First-principles data

compound  symmetry  theory  result  measured
nickel(II) chloride  Imm2, orthorhombic  r2SCAN+U+rVV10  largest atomic moment 1.65 μB; magnetisation 0.00 T; lead of parallel spins over the best other order -5 meV per magnetic atom  NiCl2 (R-3m): ordered moment 2.11 μB (for Ni)
Li2CaCO4  I-42m  HSE06  calculated least direct gap 7.36 eV  -
NaSnSb  R-3m, rhombohedral  r²SCAN  volume 32 Å³ per atom  -
Ba3CoO4  P2_1/m, monoclinic  r2SCAN+U  density 5.73 g/cm³; energy above competing phases 61 meV/atom  -
TlNbSe2  P-6m2, hexagonal  r2SCAN+rVV10  density 7.67 g/cm³; cohesive energy 4.45 eV/atom; states at Fermi level 0.484 per eV per atom  -
rubidium sulfide  I4_1/amd, tetragonal  r2SCAN+rVV10  calculated band gap 1.3 eV  -
Tl2ThF6  P-62m  HSE06  calculated least direct gap 4.78 eV  -
KPbF3  R3c  PBE0  volume 20 Å³ per atom  -
Be4Si2O7F2  Imm2, orthorhombic  PBE  formation energy -2.8 eV per atom  -
CrVO3  R-3, rhombohedral  r²SCAN  density 5.11 g/cm³; energy above competing phases 1 meV/atom; cohesive energy 5.88 eV/atom  -
zinc hexafluorostannate  R-3, rhombohedral  r2SCAN+U  calculated least direct gap 4.65 eV  -
Mn2Rh4PtAlB2  Pmc2_1, orthorhombic  r²SCAN  largest atomic moment 4.20 μB; magnetisation 0.00 T; size of the spin polarisation at Fermi level 0.0 %; lead of parallel spins over the best other order -11 meV per magnetic atom  -
CuCr2Se2SCl  P4_1, tetragonal  r²SCAN  formation energy -0.9 eV per atom  -
Hg2SI2  P3m1, trigonal  PBE  volume 35 Å³ per atom  -
Li4ZnN2  R-3m, rhombohedral  HSE06  calculated band gap 2.1 eV  -
Co5Ga3  Pbam, orthorhombic  r²SCAN  density 8.83 g/cm³; energy above competing phases 76 meV/atom; cohesive energy 4.08 eV/atom; states at Fermi level 0.65 per eV per atom  -
lithium borohydride phase III  -  PBE  density 0.70 g/cm³; energy above competing phases 20 meV/atom; cohesive energy 3.14 eV/atom  LiBH4 (Pnma): density 0.68 g/cm³
NaFeO3  Fddd, orthorhombic  r2SCAN+U  net magnetic moment 0.0 μB per atom  -
CaIrIn4  Pmma, orthorhombic  r²SCAN  shear modulus 40 GPa; Young's modulus 102 GPa  -
AgCaO2  C2/m  r²SCAN  net magnetic moment 0.0 μB per atom  -
chromium vanadate  Pna2_1, orthorhombic  r2SCAN+U  formation energy -2.3 eV per atom  -
NaGa2  Imma, orthorhombic  r²SCAN  shear modulus 23 GPa; Young's modulus 58 GPa  -
β-NaSn  -  r²SCAN  net magnetic moment 0.0 μB per atom  -
potassium lutetium sulfide  R-3m, rhombohedral  HSE06  calculated band gap 3.3 eV  optical gap 4.03 eV (at room temperature, by photoluminescence excitation, on Eu-doped single-crystalline platelets)